compound	symmetry	case	functional	remark	average volume per atom [Å³/atom]	measured
Sr₂MnO₄	I4/mmm	uniaxial strain ε = -2% along [110]	r2SCAN	-	12.7	unstrained Sr2MnO4 (I4/mmm): volume = 12.80 Å³/atom (diffraction)
ordered AlP₀.₂₅Sb₀.₂₅As₀.₅	I-4	-	PBEsol	-	23.7	-
Sr₂RuTiO₆	P4/mmm	-	MACE-MPA-0 (machine-learned potential)	-	12.4	-
ordered LiTa₀.₅Nb₀.₅O₃	R3	uniaxial strain ε = -3% along [11-20]	PBEsol	-	10.3	-
TaCo₃	R-3m	-	EAM (force field)	-	12.3	volume = 12.21 Å³/atom (diffraction)
Ag₂InSn	Cmmm	-	PBE	-	21.6	-
rock-salt TiC	-	under 8 GPa	LDA	-	9.4	TiC (Fm-3m) at ambient pressure: volume = 10.13 Å³/atom (diffraction)
NaCl-type YAs	-	-	PBE	-	24.8	volume = 24.21 Å³/atom (diffraction)
BiTeCl	P63mc	-	rVV10	-	33.6	-
Co₂Pt₂PdNi	C2/m	under 1.5 GPa	EAM (force field)	-	12.8	-
AlB2-type HoB₂	-	(0001)-plane biaxial strain: -2%	PBE	-	11.5	unstrained HoB2 (P6/mmm): volume = 11.85 Å³/atom (diffraction)
InSb	Immm	(100)-plane biaxial strain: -1.5%	PET-OMAD-S (machine-learned potential)	-	26.2	unstrained InSb (F-43m): volume = 33.85 Å³/atom (diffraction)
ordered In₀.₅Ga₀.₅Sb	P3m1	-	PET-MAD-S 1.6 (machine-learned potential)	-	32.0	-
ordered Cd₀.₄Zn₀.₆S₀.₆Se₀.₄	R3m	(0001)-plane biaxial strain: +0.8%	Stillinger-Weber (force field)	-	23.3	-
FeCoB2	P21/m	+1.6% biaxial strain in the (001) plane	PBE	-	8.0	-
Si₄C₃Ge	Amm2	-	PBE	-	12.8	-
Ge₂C₃	R3m	under 8 GPa	GFN1-xTB (tight binding)	-	10.6	-
α-cristobalite GeO₂	P4₁2₁2	-	PBEsol	-	14.9	GeO2 (P42/mnm): volume = 9.23 Å³/atom (diffraction)
ordered In₀.₇₅Ga₀.₂₅Te₀.₅Se₀.₅	P3m1	uniaxial strain ε = +1% along [1-100]	PBE+D3(BJ)	-	31.0	-
Ag₂Ni₃SbO₈	R-3m	-	PBEsol	-	11.3	-
BiRu₂AsO₆	R3	(0001)-plane biaxial strain: -0.5%	MACE-MPA-0 (machine-learned potential)	doubtful: it relaxed to a cell whose proportions differ from the given one's by over 8%	12.7	-
CuPt-ordered GaAlAs2	R3m	-	GFN1-xTB (tight binding)	-	22.8	-
Ga₄Sb₃Bi	Pm	-	PBEsol	-	29.3	-
ordered Ge₀.₃₇₅Si₀.₆₂₅	Pmm2	(001)-plane biaxial strain: +3%	PET-OMat-S (machine-learned potential)	-	22.3	-